Simulation summary

At the r2SCAN+rVV10 level, ScB (space group R-3m) shows a ΔH_f of -0.7 eV per atom. According to r2SCAN, LiMgCuGa (space group F-43m, cubic) (spin-orbit: if heavy) has an electrical resistivity of a square nanowire 8 nm wide at 300 K (r2SCAN, with any SOC correction) of 17.8 μΩ·cm. According to Meep, on r2SCAN+rVV10, LiMgAgSi (space group F-43m, cubic) has a WGP ER (λ = 365 nm) of 38.8 dB and a transmittance of the wire-grid polariser at a wavelength of 365 nm of 68 %. At the r2SCAN level, wollastonite (CaSiO3) (space group P-1) shows a ρ of 2.91 g cm⁻³, an energy relative to competing phases of -28 meV per atom and a cohesive energy E_c of 6.33 eV per atom. Experimentally, CaSiO3 (P-1) has a density of 2.909 g/cm³ (wollastonite, 298 K, X-ray). At the r2SCAN+rVV10 level, LaInSe2 (space group Amm2) shows a total magnetic moment per atom of 0.0 μB per atom. At the r2SCAN level, ZrTiO4 (space group P2/c) shows a K_0 of 192 GPa. In experiments on ZrTiO4 (columbite-type (alpha-PbO2), disordered cations, Pbcn), the bulk modulus is 144 GPa (ceramic, 300 K, high-pressure x-ray diffraction). At the HSE06 level, Hf3TiSn4O12 (space group R-3, rhombohedral) shows a calculated band-gap energy of 2.6 eV. According to r2SCAN, MgTe (space group F-43m) has a ρ of 3.73 g cm⁻³, an energy relative to competing phases of -525 meV per atom and a cohesive energy E_c of 3.05 eV per atom. As measured, MgTe (phase not stated) has a cohesive energy of 132 kcal/mol, or 2.86 eV per atom (four-coordinate structure). As measured, MgTe (wurtzite, P63mc) has a density of 3.85 g/cm³. At the r2SCAN level, Sc4ZrAu5 (space group P4/m) (remark: with spin-orbit coupling) shows an energy relative to competing phases of 37 meV per atom. At the r2SCAN+rVV10 level, ZnRh2Se4 (space group Fd-3m) shows a K_0 of 99 GPa. According to r2SCAN, Reuss's bound at 300 K, BeAl2O4 (space group R-3) has a r2SCAN Reuss-averaged bulk modulus at 300 K of 168.4 GPa. In the lab, BeAl2O4 (Pnma) shows a bulk modulus of 240 GPa (single crystal, aggregate average of measured single-crystal elastic constants). According to PBEsol, Ca7Si16O39 (space group R3, rhombohedral) has a calculated band-gap energy of 3.3 eV.